DFT results

Cs2Pd3Se4 (Fmmm)
functional: HSE06
theoretical lowest direct bandgap: 2.14 eV

rhombohedral Sr₂SeS (R3̄m)
functional: r²SCANh
theoretical lowest direct bandgap: 3.83 eV
crystallographic density D_x: 4.08 g cm⁻³

monoclinic PbBiO₂F (Pm)
functional: HSE06
theoretical lowest direct bandgap: 3.28 eV

RaCdBr4 (I41/a)
functional: HSE06
theoretical lowest direct bandgap: 4.36 eV

trigonal Ag₂Sn₂Te₃ (P3̄m1)
functional: HSE06
theoretical lowest direct bandgap: 1.03 eV

triclinic Cu₂BI₅ (P1), without spin polarization
functional: HSE06+D3
theoretical lowest direct bandgap: 3.40 eV
crystallographic density D_x: 5.62 g cm⁻³

hexagonal LiBaSb (P6₃/mmc)
functional: HSEsol
theoretical lowest direct bandgap: 1.35 eV
crystallographic density D_x: 4.76 g cm⁻³
energy above the convex hull of competing phases: -68 meV per atom

half-Heusler LiMgP (F4̄3m)
functional: HSE06
theoretical lowest direct bandgap: 3.29 eV

orthorhombic CaSiN₂ (calcium silicon nitride) (P2₁2₁2₁)
functional: HSE06
theoretical lowest direct bandgap: 5.50 eV
experiment: CaSiN2 (orthorhombic, Pbca): optical gap = 4.16 eV (approximate value, diffuse reflection spectrum)

K2ZnF4 (I4/mmm)
functional: HSE06
theoretical lowest direct bandgap: 8.13 eV

CaPb(CN2)2 (R-3m)
functional: HSE06
theoretical lowest direct bandgap: 3.84 eV

monoclinic Cu₂S (dicopper sulfide) (C2/c)
functional: HSE06
theoretical lowest direct bandgap: 1.72 eV
experiment: Cu2S (γ (chalcocite), P21/c): smallest direct gap = 1.7 eV (film, 300 K, transmission and reflection)

tetragonal K₄PdSn₄ (I4̄)
functional: HSE06
theoretical lowest direct bandgap: 0.79 eV

B2O2S (I41)
functional: PBE
theoretical lowest direct bandgap: 4.41 eV

triclinic CsC₂N₃ (caesium dicyanamide) (P1)
functional: HSE06
theoretical lowest direct bandgap: 3.45 eV

orthorhombic AlB₃O₆ (aluminium metaborate) (C222₁)
functional: PBE
theoretical lowest direct bandgap: 5.63 eV

orthorhombic HfO₂ (hafnium(IV) oxide) (Pca2₁)
functional: PBE
theoretical lowest direct bandgap: 4.58 eV
experiment: HfO2 (monoclinic, P21/c): smallest direct gap = 5.61 eV (powder, 300 K, diffuse reflectance)

monoclinic TlSO₃Cl (P2₁/m)
functional: HSE06
theoretical lowest direct bandgap: 5.33 eV

double perovskite Cs₂NaBiBr₆
functional: r²SCAN+rVV10
theoretical lowest direct bandgap: 3.68 eV

monoclinic GaO(OH) (gallium oxide hydroxide) (Cm)
functional: HSE06
theoretical lowest direct bandgap: 5.30 eV
experiment: GaO(OH) (α, orthorhombic, Pnma): optical gap = 5.27 eV (direct allowed, sol-gel film on quartz annealed at 300 C, UV-VIS absorption)

Ba(PF6)2 (Pa-3)
functional: r²SCAN+rVV10
theoretical lowest direct bandgap: 8.89 eV

monoclinic Sr₂LuTaO₆ (C2/m)
functional: HSE06
theoretical lowest direct bandgap: 5.43 eV
crystallographic density D_x: 7.54 g cm⁻³
energy above the convex hull of competing phases: 6 meV per atom

monoclinic Cu₂(CO₃)Br₂ (C2)
functional: HSE06
theoretical lowest direct bandgap: 2.25 eV
crystallographic density D_x: 4.04 g cm⁻³

orthorhombic Al₂SiCN₂ (Cmc2₁)
functional: HSE06
theoretical lowest direct bandgap: 4.95 eV

tetragonal TlAuF₄ (I4/mcm)
functional: HSE06
theoretical lowest direct bandgap: 2.94 eV

tetragonal Zn₂SnSe₄ (P4̄2m)
functional: HSE06
theoretical lowest direct bandgap: 1.46 eV
crystallographic density D_x: 5.18 g cm⁻³
energy above the convex hull of competing phases: 21 meV per atom

CdIn4Sb4Se (R3m)
functional: HSE06
theoretical lowest direct bandgap: 0.32 eV

Sr2LaAsO6 (Fm-3m)
functional: r²SCANh
theoretical lowest direct bandgap: 5.63 eV
crystallographic density D_x: 5.71 g cm⁻³
energy above the convex hull of competing phases: 160 meV per atom

LaTaON2 (Ima2)
functional: HSE06
theoretical lowest direct bandgap: 2.48 eV
crystallographic density D_x: 9.12 g cm⁻³
experiment: LaTaON2 (alloy, Imma): band gap = 2.0 eV (optical measurement)

rhombohedral Cs₂Ge₂O₃ (R3̄m)
functional: HSE06
theoretical lowest direct bandgap: 1.90 eV

triclinic CuCo(CO₃)₂ (P1̄)
functional: r2SCAN
theoretical lowest direct bandgap: 0.84 eV

YAlO3 (Imma)
functional: HSE06
theoretical lowest direct bandgap: 6.02 eV